Calculated properties

Rb₆HCl₂F₃ (space group C2/m, No. 12)
functional: r2SCAN+rVV10
calculated energy band gap: 4.01 eV

Ni₈Ge₂Si (space group C2/m, No. 12)
functional: HSE06
calculated energy band gap: 0.00 eV

Ba8In8O19 (space group Cm)
functional: HSE06
calculated energy band gap: 2.51 eV

Ra2SrN2 (space group P-3m1)
functional: HSE06
calculated energy band gap: 0.07 eV

K₂RbTeF (space group P4/mmm, No. 123)
functional: HSE06
calculated energy band gap: 3.23 eV

Gd₂GeI₂ (space group P3̄m1, No. 164)
functional: HSE06
calculated energy band gap: 0.50 eV

Fe₁₅O₁₆ (space group C2/m, No. 12)
functional: HSE06
calculated energy band gap: 2.01 eV

Pd₂GeSi (space group Pmn2₁, No. 31)
functional: HSE06
calculated energy band gap: 0.00 eV

NaAlSe₂O₈ (space group C2/m, No. 12)
functional: HSE06
calculated energy band gap: 5.34 eV

Tl₃CsCl₄ (space group Cmmm, No. 65)
functional: HSE06
calculated energy band gap: 3.65 eV

InGa2TiBr6 (space group P-1)
functional: HSE06
calculated energy band gap: 1.22 eV

PtPb₂O₄ (space group Pbam, No. 55)
functional: r²SCAN
calculated energy band gap: 0.71 eV

CoTeI (space group Pmmn)
functional: HSE06
calculated energy band gap: 0.00 eV

Ba2Eu2Sb2O (space group I4/mmm)
functional: r2SCAN+rVV10
calculated energy band gap: 0.00 eV

InSrRbTe₃ (space group Cmcm, No. 63)
functional: r2SCAN+rVV10
calculated energy band gap: 1.14 eV

Pd₅LuAs (space group P4/mmm, No. 123)
functional: r²SCAN
calculated energy band gap: 0.00 eV

K4LaPu3O12 (space group I4/mmm)
functional: HSE06
calculated energy band gap: 2.12 eV

Ca₅Se₄S (space group Immm, No. 71)
functional: HSE06
calculated energy band gap: 2.99 eV

PaLi₂Te₃ (space group C2/m, No. 12)
functional: HSE06
calculated energy band gap: 1.93 eV

Ba₈As₅I (space group I4̄, No. 82)
functional: r2SCAN+rVV10
calculated energy band gap: 1.35 eV

MgV₄O₁₀·4H₂O (space group P1̄, No. 2)
functional: HSE06
calculated energy band gap: 3.18 eV

RhLiRb₂Cl₆ (space group P3̄m1, No. 164)
functional: r2SCAN+rVV10
calculated energy band gap: 1.97 eV

Ti₂Ca₃O₇ (space group Cmcm, No. 63)
functional: HSE06
calculated energy band gap: 3.80 eV
lab value: Ti2Ca3O7 (Cmc21): band gap 3.94 eV (single crystal, 300 K, optical absorption)

Ta3Se4S2 (space group P3m1)
functional: HSE06
calculated energy band gap: 0.00 eV